Calculated properties

Within r2SCAN+D3(BJ), S-site Se (site 4 of 4) in S8 Sn3 Zr1 (space group P-3m1) (1 out of 24) is found to have a lattice constant a of 3.668 Å, a lattice constant c of 23.69 Å, a mean distance from the doped site to its 3 nearest neighbours of 2.679 Å and a change in volume per atom of 0.595 %.

Within r2SCAN+rVV10, Ge1 Nb1 Ni1 (space group Pnma) is found to have a volume of 14.0 Å³ per atom.

The (100) surface of LaRhPdSbAs (space group P4/nmm) (13.4 Å film) was studied in HSE, where its calculated band gap equals 0.00 eV.

Within vdW-DF-C09, a two-dimensional crystal of S6 Ta1 Zr2 (space group C2/m) (layer count 1) is found to have a density of states within about 0.2 eV of the Fermi level of 0.355 states/eV per atom.

Pb3GeTe12 (space group I4/mmm) was studied in GGA-PBEsol (remark: doubtful: the cell and its end members may not have kept one structure), where its energy of mixing from PbTe3 and GeTe3 in the P4/mmm structure equals 0.027 meV/atom.

The (010) surface of Al1 Au2 Pd3 (space group Cmmm) (film 12.4 angstroms in thickness) was studied in r2SCAN+SOC, where its work function equals 4.92 eV.

Al1 Ga1 Mg1 Se2 Te2 (space group C2) was studied in r²SCAN, where its bulk modulus equals 34 GPa.

Within GGA-PBEsol, a (110) thin film of Rh1 Ta8 (around 14 angstroms thick, outermost tantalum swapped out for niobium) is found to have a work function of 4.63 eV.

Fe3Si (space group Fm-3m) was studied in MS2 (remark: doubtful: the cells may be in different spin or electronic states, so their differences needn't come from the stated change), where its net moment equals 1.00 μB per atom. In the lab, Fe3Si (Fm-3m) shows a saturation moment per atom of 1.2 μB (saturation magnetization).

F-site O in Ag1 F6 Ge1 Tl1 (space group P312) (5.56% O-doped) was studied in HSE12, where its calculated gap between filled and empty levels equals 2.989 eV, its net spin moment of the cell equals 1 μB and its largest spin moment on one atom equals 0.414 μB.

Cs-site Sr in Cs2 F4 Pd1 (space group P4/mmm) (1 out of 8) was studied in r²SCAN, where its lattice constant c equals 3.901 Å, its mean distance from the doped site to its 8 nearest neighbours equals 2.565 Å and its change in volume per atom equals -4.974 %.

Within r²SCAN, Zr6PdSn2 (space group P31m) is found to have a density of states within about 0.4 eV of the Fermi level of 0.890 states/eV per atom.

Within MS0, the (100) surface of In1 La1 Mg1 Zn2 (space group I-4m2) (film 4.4 angstroms in thickness) is found to have a work function of 3.51 eV.

Within r²SCAN, Sn-site Sb in Ba1 Ga1 Pt1 Sn2 (space group I4mm) (10% Sb-doped) is found to have a lattice constant a of 4.795 Å, a lattice constant c of 10.98 Å, a mean distance from the doped site to its 4 nearest neighbours of 2.852 Å and a change in volume per atom of -0.021 %.

Ag substituting for Ir (site 1 of 3) in Y2Ir4CoSi3 (space group P-4m2) (1 in 16) was studied in HSE, where its density of states within about 0.4 eV of the Fermi level equals 0.400 states/eV per atom, its spin polarisation near the Fermi level equals 0.70 %, its net spin moment of the cell equals 8.556 μB and its largest spin moment on one atom equals 2.229 μB.

Within PET-OMat-S (machine-learned potential), Mg2Cd3S4Te (space group R3m) is found to have a bulk modulus of 48 GPa.

Within HSE, ZrO2 (space group P42/nmc) is found to have a lattice constant a of 3.588 Å and a lattice constant c of 5.200 Å. In the lab, it shows a = 3.599, c = 5.159 Å (powder X-ray diffraction).

Within HSE, Hf3 O8 Sn1 (space group P2) is found to have a density of 8.998 g/cm³, a mean distance to the nearest neighbour of 2.030 Å, a lattice constant a of 4.855 Å, a lattice constant b of 5.714 Å, a lattice constant c of 5.204 Å and a β of the conventional cell of 90.43 °.

Within HSE, Bi1 P2 Te3 Y6 (space group P-1) is found to have a density of states within about 0.4 eV of the Fermi level of 0.280 states/eV per atom.

The (10-11) surface of Ni2CuSn4 (space group R-3m) (10.7 Å film) was studied in r²SCAN, where its work function equals 4.47 eV.

Within GGA-PBEsol, the (010) surface of N3 Nb1 Ti1 Zr1 (space group C2/c) (film 4.7 angstroms in thickness) is found to have a calculated band gap of 0.00 eV.

Within HSE12s, the (100) surface of Ga2 Mg1 Sr1 Zn1 (space group I-4m2) (film 8.7 angstroms in thickness) (remark: doubtful: it includes the strain energy of another functional's geometry) is found to have a surface energy of 0.92 J/m².

Within vdW-DF, a neutral Pt vacancy (next to 6 In, 4 Pd and 2 Pt) in In1 Pd1 Pt1 (space group C2/m) (36-atom supercell, referenced to the pure elements) (remark: doubtful: it includes the strain energy of another functional's geometry) is found to have a defect formation energy of 0.73 eV.

The (110) surface of Ag1 Al2 Mn1 (space group P4/mmm) (film 7.9 angstroms in thickness) was studied in HSE, where its net moment equals 0.86 μB per atom.

Cu-site Sc in chalcopyrite CuInTe2 (1 out of 8) was studied in HSE (remark: doubtful: it includes the strain energy of another functional's geometry), where its substitution energy equals 0.22 eV.

Within GGA-PBEsol, a neutral Sn vacancy (site 3 of 5) in SiSn (space group Imm2) (30-atom cell, Sn-rich) (remark: doubtful: a label or description may not fit the structure that was computed) is found to have a defect formation energy of 1.94 eV.

The (100) surface of Hf1 N1 Nb2 (space group P4/nmm) (film 6.5 angstroms in thickness) was studied in HSE, where its calculated band gap equals 0.00 eV.

Zn-site Mg in Ag4 Zn1 (space group C2/m) (1 out of 7) was studied in r²SCAN, where its lattice constant a equals 4.874 Å, its lattice constant b equals 14.69 Å, its lattice constant c equals 2.916 Å, its mean distance from the doped site to its 12 nearest neighbours equals 2.881 Å and its change in volume per atom equals 0.696 %.

Mg substituting for Sc in ScTi2InC (space group P2/m) (1 in 6) was studied in HSE, where its density of states within about 0.4 eV of the Fermi level equals 0.461 states/eV per atom.

The (111) surface of Mo1 Nb1 (space group Fd-3m) (film 11.1 angstroms in thickness) was studied in HSE (remark: doubtful), where its density of states within about 0.2 eV of the Fermi level equals 0.623 states/eV per atom.

A neutral S interstitial in HgIn2S4 (space group I41/amd) (28-atom cell) was studied in PBEsol+D3(BJ), where its calculated gap between filled and empty levels equals 0.000 eV.

Ga1 La3 Zn2 (space group Cmmm) was studied in r²SCAN, where its density of states within about 0.4 eV of the Fermi level equals 0.896 states/eV per atom.